Computed values

According to PBEsol, CdHfF$_{6}$ [Fm$\bar{3}$m, no. 225] has a V/N of 18.7 Å^3/atom.
At the r²SCAN level, PbSn$_{5}$Te$_{6}$ [C2/m, no. 12] shows a V/N of 32.8 Å^3/atom.
At the PBEsol level, MnFe$_{4}$Pt$_{4}$Ni [P4mm, no. 99] shows a V/N of 13.1 Å^3/atom.
At the AM05 level, ordered Mg$_{0.25}$Cd$_{0.75}$O [Pmmm, no. 47] shows a V/N of 12.2 Å^3/atom.
According to PET-OMat-S (machine-learned potential), MgAu$_{5}$P [P4/mmm, no. 123] has a V/N of 18.2 Å^3/atom.
According to TPSSh, AgCd$_{2}$AlTe$_{4}$ [I$\bar{4}$2m, no. 121] has a V/N of 33.2 Å^3/atom.
According to r2SCAN+rVV10, CaNiSi2 [P63/mmc] (-1% uniaxial strain along [0001]) has a V/N of 16.9 Å^3/atom.
At the r2SCAN+rVV10 level, Ag2PdO2 [Immm] shows a V/N of 13.4 Å^3/atom. Experimentally, Ag2PdO2 (Immm) has a volume of 13.56 Å³/atom (diffraction).